According to WC, monoclinic Ba₂LaNbS₆ [C2/m] (+0.8% biaxial strain in the (001) plane) has a calculated smallest direct gap of 0.621 eV.
According to GW (G0W0 from PBE), monoclinic Ga₄P₂AsSb [Cm] has a calculated smallest direct gap of 0.795 eV.
At the HSE06@PBE level, trigonal GeBi₂Sb₂Te₇ [P3m1] (+1.5% biaxial strain in the (0001) plane, other dimensions held) (remark: doubtful: the step to a band edge, which was taken from another method's bands, may not hold here) shows a calculated smallest direct gap of 0.461 eV.
At the GW (G0W0 from PBE) level, cubic barium titanium oxide [Pm-3m] shows a calculated smallest direct gap of 3.169 eV. In the lab, it shows a band gap of 3.41 eV (thermal gap from high-temperature equilibrium conductivity (above 600 C), conductivity minimum vs PO2).
According to DFT (PBE), trigonal MgZn₃O₄ [P3m1] (-2.25% biaxial strain in the (10-10) plane, other dimensions held) has a calculated smallest direct gap of 1.147 eV. Measurements on Mg0.25Zn0.75O (alloy, wurtzite, P63mc) find a band gap of 3.8 eV (film, 300 K, optical absorption).
According to PBE+D3(BJ), tetragonal lanthanum silver oxysulfide (LaAgOS) [P4/nmm] has a calculated smallest direct gap of 1.392 eV.
According to HSE06@PBE, WMoO6 [Imma] (+3.6% uniaxial strain along [001]) has a calculated smallest direct gap of 1.814 eV.
According to DFT-LDA, InAlN2 [P3m1] has a calculated smallest direct gap of 1.136 eV. In experiments on Al0.5In0.5N (alloy, wurtzite, P63mc), the optical gap is 2.56 eV (film, sputtered on sapphire, degenerate n-type 10^20-10^21 cm-3, Burstein-Moss shifted).
At the HSE06@PBE level, orthorhombic Sr₂SnS₄ [Ama2] (+1.2% biaxial strain in the (010) plane) shows a calculated smallest direct gap of 3.476 eV.
At the DFT (PBEsol) level, Y2O3 [P-421c] (+2.4% biaxial strain in the (110) plane, other dimensions held) shows a calculated smallest direct gap of 3.363 eV. When unstrained Y2O3 (Ia-3) is measured, the band gap is 5.6 eV (approximate).
At the r²SCAN+D3(BJ) level, monoclinic Mo₄S₇Se [Cm] (+1.6% biaxial strain in the (100) plane) shows a calculated smallest direct gap of 1.281 eV.
According to RPBE, monoclinic MgZn₆O₇ [Cm] (+1% biaxial strain in the (001) plane) has a calculated smallest direct gap of 1.215 eV.
According to DFT (PBE), monoclinic barium bismuth oxide [C2/m] (+1% uniaxial strain along [010], other dimensions held) (remark: doubtful: the gap is so narrow that the bands may be crossed or inverted) has a calculated smallest direct gap of 0.876 eV.
According to HSE06@PBE, tetragonal germanium(II) fluoride (GeF₂) [P4₁2₁2] has a calculated smallest direct gap of 5.521 eV.
According to PW91, MgH2 [Pnma] has a calculated smallest direct gap of 3.431 eV.
At the HSE06@PBE level, a 2D form of GeAs₂STe₃ (remark: doubtful: the step to a band edge, which was taken from another method's bands, may not hold here) shows a calculated smallest direct gap of 0.262 eV.
At the DFT (PBE) level, monoclinic Li₄Cd₂SnGeS₈ [Pm] (at 0.5 GPa) shows a calculated smallest direct gap of 2.209 eV.
According to HSE06@PBE, rhombohedral In₃AlO₆ [R3] (-1.6% uniaxial strain along [0001]) has a calculated smallest direct gap of 3.249 eV.
According to PBEsol0, tetragonal Na₅Cl₄Br [I4/mmm] has a calculated smallest direct gap of 6.647 eV.
At the PBE0@PBE level, rhombohedral calcium carbodiimide (CaCN₂) [R-3m] (-0.5% biaxial strain in the (0001) plane) shows a calculated smallest direct gap of 6.447 eV.
According to GW (G0W0 from PBE), trigonal InGaN₂ [P3m1] has a calculated smallest direct gap of 0.874 eV. As measured, In0.5Ga0.5N (alloy, wurtzite, P63mc) has a band gap of 1.75 eV (film, 295 K, optical absorption).
At the GW (G0W0 from PBE) level, Al4PAs3 [P-43m] (+2% uniaxial strain along [001], other dimensions held) shows a calculated smallest direct gap of 1.849 eV.
According to GW (G0W0 from PBE), tetragonal yttrium orthoniobate (YNbO₄) [P-4m2] has a calculated smallest direct gap of 3.162 eV. As measured, YNbO4 (monoclinic fergusonite, C2/c) has a band gap of 4.55 eV (powder, UV-vis diffuse reflectance).
At the DFT (PBE) level, cubic potassium hexabromoselenate(IV) (K₂SeBr₆) [Fm-3m] (-1% uniaxial strain along [111]) shows a calculated smallest direct gap of 1.941 eV.
According to HSE06@PBE, trigonal CaGaGeH [P3m1] (-1% biaxial strain in the (0001) plane) has a calculated smallest direct gap of 1.654 eV.
At the rev-vdW-DF2 level, monoclinic SnGe₃Se₃Te [Pm] (+1.8% shear strain between [100] and [010]) shows a calculated smallest direct gap of 0.473 eV.
At the r2SCAN meta-GGA level, cubic lead zirconate titanate 50/50 (Pb₂ZrTiO₆) [Fm-3m] shows a calculated smallest direct gap of 2.896 eV.
At the HSE06 hybrid DFT level, orthorhombic InGa₂Al₂P₅ [Imm2] (-3.6% biaxial strain in the (010) plane) shows a calculated smallest direct gap of 1.528 eV.
According to PBE0@PBE, trigonal GST225 (-0.5% uniaxial strain along [1-100]) has a calculated smallest direct gap of 1.013 eV. In the lab, unstrained Ge2Sb2Te5 (hexagonal, P-3m1) shows an optical gap of 0.5 eV.
At the RPBE level, gallium mononitride (GaN) shows a calculated smallest direct gap of 1.705 eV. Experiment gives GaN (P63mc) a band gap of 3.42 eV (wurtzite, 300 K).
At the DFT-LDA level, monoclinic hafnium dioxide (+0.5% biaxial strain in the (010) plane) shows a calculated smallest direct gap of 3.934 eV. Experiment gives unstrained HfO2 (monoclinic, P21/c) a smallest direct gap of 5.61 eV (powder, 300 K, diffuse reflectance).
According to DFT (PBE), rhombohedral Mg₂TiGeO₆ [R3] has a calculated smallest direct gap of 3.141 eV.